Simulation summary

| Compound | Space group | System | Functional | V/N [Å³ per atom] | measured |
|---|---|---|---|---|---|
| SrAgBi | P6_3mc | - | DFT-PBEsol | 28.2 | SrAgBi (P63/mmc): volume = 29.10 Å³/atom (diffraction) |
| ordered Hf0.5Ti0.5V3 | P2_1/m | m/n superlattice, m = 2, n = 2 | PET-MAD-S 1.6 (machine-learned potential) | 15.1 | - |
| GdCu2 | Imma | - | DFT-PBEsol | 17.4 | - |
| ordered Zn0.5Cd0.5CN2 | R-3m | m/n superlattice, m = 1, n = 1 | DFT-PBEsol | 11.8 | - |
| FeB-type TiSi | Pnma | - | MS-B86bl | 14.9 | - |
| Cs2BaSrSb2 | Pccm | 1 + 1 superlattice | DFT-PBEsol | 48.4 | - |
| Al | Cmcm | - | WC | 17.4 | Al (Fm-3m): volume = 16.60 Å³/atom (diffraction) |
| Ni6SnSb | R-3m | m/n superlattice, m = 2, n = 2 | PET-OMat-S (machine-learned potential) | 12.9 | - |
| cubic InN | - | - | DFT-r2SCAN | 15.7 | InN (P63mc): volume = 15.39 Å³/atom (diffraction) |
| TaSeS | R-3m | m/n superlattice, m = 4, n = 4 | rev-vdW-DF2 | 20.9 | - |
| WPt | Pmma | - | SevenNet-0 (machine-learned potential) | 15.6 | - |
| La2Ir3NiAs4 | P-4m2 | - | MACE-MPA-0 (machine-learned potential) | 18.9 | - |
| YGaGe2 | P4/mmm | - | SevenNet-0 (machine-learned potential) | 20.2 | - |
| PtAuAl | Cmmm | m/n superlattice, m = 1, n = 1 | optPBE-vdW | 16.1 | - |
| HfRuGe | Pnma | - | DFT-HSE06 | 16.4 | - |
| CaZnP | C2/m | - | DFT-PBEsol | 20.5 | - |
| BaCaMg4Sb4 | Cmmm | 1 + 1 superlattice | DFT-r2SCAN | 29.6 | - |
| Co2Cu | I4/mmm | - | WC | 10.9 | - |
| B1 PbSe | - | - | r2SCAN+rVV10 | 28.9 | volume = 28.71 Å³/atom (diffraction) |
| Pt6AgAu | P4/mmm | 1 + 1 superlattice | EAM (force field) | 15.3 | - |
| FeCo4Pd3 | I4/mmm | - | EAM (force field) | 12.8 | - |
| NbS2 | R3m | - | r2SCAN+D3(BJ) | 19.2 | - |
| Ta2Co | I4/mcm | - | DFT-r2SCAN | 15.3 | volume = 15.49 Å³/atom (diffraction) |
| TaMo4 | I4/m | - | DFT-PBEsol | 15.8 | - |
| IrAl2 | Fm-3m | - | DFT-PBEsol | 16.7 | - |
| BaAg2Ge2 | I4/mmm | - | DFT-r2SCAN | 23.0 | volume = 22.42 Å³/atom (diffraction) |
| Ca2PdIrIn | Pmmn | m/n superlattice, m = 2, n = 2 | DFT-r2SCAN | 22.6 | - |
| ordered Ba0.5Sr0.5MgSi | P4mm | - | DFT-r2SCAN | 27.1 | - |
| PdCuTe4 | P2/m | - | SevenNet-0 (machine-learned potential) | 25.3 | - |
| Ba2Ir3Pt | R-3m | - | SOGGA | 19.5 | - |
| FeCoNi3 | R3m | - | DFT-PBEsol | 10.5 | - |
| ordered IrRh2Al1.5Ga1.5 | Pmmm | m/n superlattice, m = 2, n = 2 | HSE12s | 13.2 | - |